First-principles data

compound; symmetry; case; method; remark; result; measured
Na2TiTeO6; R3; -0.8% equibiaxial strain in (0001); HSE06; -; "theoretical direct gap E_g,dir 4.654 eV; total energy per atom referenced to zero strain 1.554 meV/atom; mean in-plane stress (negative in compression) -2.519 GPa"; -
silver copper bismuth antimonide (Ag4Cu4Bi3Sb); P-43m; -; r2SCAN-L; -; "N(E) within ~0.4 eV of E_F 0.380 states/eV per atom; alloy formation enthalpy from the F-43m parent compounds AgCuSb and AgCuBi -0.490 meV/atom"; -
LaH2Br; R-3m; -; r2SCAN+D3(BJ); -; E_f -1.4 eV atom⁻¹; -
Ti-Mo-Cu-Ni compound Ti3MoCuNi; I4/mmm; -; r2SCAN; -; "cell length a 4.428 Å; unit-cell edge length c 17.73 Å; density ρ 6.915 g/cc; mean nearest-neighbour distance 2.632 Å; shortest Cu–X distance (X in the first shell) 2.633 Å; maximum first-shell bond length around copper 3.132 Å"; -
yttrium boride (YB2); I4/mmm; -; r2SCAN; -; mean atomic volume 16 Å³/atom; YB2 (P6/mmm): volume = 11.98 Å³/atom (diffraction)
magnesium vanadium oxide (Mg2V2O7); C2/m; -1.5% equibiaxial strain in (100); EV93; -; "average electronic part of the relative permittivity 4.082; isotropically averaged refractive index n(λ → ∞) 2.020"; -
Ca-Ir-Ni compound Ca2IrNi; R3m; at the lattice parameters of Sr2IrNi; HSEsol; -; "N(E) within ~0.2 eV of E_F 0.563 states/eV per atom; Fermi-surface average of v_F 4.479 10⁵ m/s"; -
Si3GeS4Se4; P1; -; r2SCAN+D3(BJ); -; CBM effective mass 0.91 m_0; -
Hg3Te2I2; I213; -; HSE06; -; theoretical VBM–CBM gap 2.5 eV; Hg3Te2I2 (C2/c): band gap = 1.93 eV (direct)
vanadium niobium nitride (VNb2N3); Cm; at the lattice parameters of TaNb2N3; BEEF-vdW; -; N(E) within ~0.2 eV of E_F 0.157 states/eV per atom; -
Al-Ga compound Al3Ga; Pm-3m; -; LDA; -; minimum optical phonon frequency ω_min at the Γ point (imaginary modes negative) 118.9 1/cm; -
TaC; Cmcm; on the lattice of TaB; PET-OMAD-S (machine-learned potential); without LO-TO splitting; highest-frequency Γ mode without LO–TO splitting 567 1/cm; -